Fr2Li2ZnCuPo4 in C222 by PBEsol -> atomic volume 32 Å³ per atom
Cu₃Nb₂O₈ in P1̄ by HSE12s (remark: not the ground state) -> atomic volume 11 Å³ per atom
TiWCu in P4/nmm by PBEsol -> atomic volume 14 Å³ per atom
Zr₃Au₂Ga in P4/mmm by r2SCAN+rVV10+SOC -> atomic volume 19 Å³ per atom
Ta₃Ni in Pm3̄n by HISS -> atomic volume 16 Å³ per atom
V₂MoP₃ in R32 by r²SCAN -> atomic volume 14 Å³ per atom
Li3P in Pm-3n by vdW-DF3-opt1 -> atomic volume 13 Å³ per atom [expt.: Li3P (P63/mmc): volume = 14.63 Å³/atom (167 K, diffraction)]
BaScSe₂ in R3̄m by vdW-DF3-opt2 -> atomic volume 26 Å³ per atom
CaInGeH in P3m1 by HSE06 -> atomic volume 20 Å³ per atom
rhombohedral graphite (carbon) in R3̄m, -2.4% isotropic strain within the (0001) plane by LDA -> atomic volume 8 Å³ per atom [expt.: unstrained C (R-3m): volume = 8.74 Å³/atom (diffraction)]
NbTaGe in Fmmm by PBEsol -> atomic volume 17 Å³ per atom
LaAuZn in P-6m2 by PBEsol -> atomic volume 22 Å³ per atom
Pb3SiO6 in R-3 by AM05 -> atomic volume 13 Å³ per atom
HfSnPt₂Se₈ in P2/m, ε_[100] = +1.2%, uniaxial by LDA -> atomic volume 22 Å³ per atom
Li2TlI3 in P-4m2, at 4 GPa by r²SCAN -> atomic volume 30 Å³ per atom
Bi₂Si₂O₇ in C2/m by HSE06 -> atomic volume 14 Å³ per atom
AlB3NAs3 in Pm by HSE06 -> atomic volume 14 Å³ per atom
NaBiS₂ (sodium bismuth disulfide) in R3̄m by r2SCAN+D4 -> atomic volume 30 Å³ per atom
ordered Mg₀.₅Cd₀.₅S in Pm by r²SCAN -> atomic volume 26 Å³ per atom
Rh₅Zn in P4/mmm by mBEEF -> atomic volume 13 Å³ per atom
Hg2SSe in P3m1 by PBEsol -> atomic volume 27 Å³ per atom
LuAu₄ in I4/mmm by r²SCAN -> atomic volume 20 Å³ per atom
In2Al4AsPSb4 in Cm by PET-MAD-S 1.6 (machine-learned potential) -> atomic volume 28 Å³ per atom
CSi11 in P-4m2 by PBEsol -> atomic volume 18 Å³ per atom
MgAuO₂ in C2/m by HSE06 -> atomic volume 12 Å³ per atom
PtNi₂Ge₃ in P4/mmm by HSE06 -> atomic volume 14 Å³ per atom
ordered Si₀.₅Ge₀.₂₅Sn₀.₂₅ in Cm, ε_[010] = -1%, uniaxial by HSE06 -> atomic volume 25 Å³ per atom
ordered Ta₀.₅Nb₂.₅Ru in I4/mmm by PBEsol -> atomic volume 16 Å³ per atom
α-arsenic(III) telluride in C2/m, +2% isotropic strain within the (001) plane by rVV10 -> atomic volume 31 Å³ per atom [expt.: unstrained As2Te3 (C2/m): volume = 28.45 Å³/atom (diffraction)]
AgBr₃ in R3̄m by GFN1-xTB (tight binding) -> atomic volume 31 Å³ per atom
rhombohedral BiFeO3 in R3c, -2% biaxial strain in the (0001) plane by MACE-MPA-0 (machine-learned potential) -> atomic volume 13 Å³ per atom [expt.: unstrained BiFeO3 (R3c): volume = 12.48 Å³/atom (diffraction)]
ZrTi₂N₃ in P6̄m2 by r2SCAN+SOC -> atomic volume 10 Å³ per atom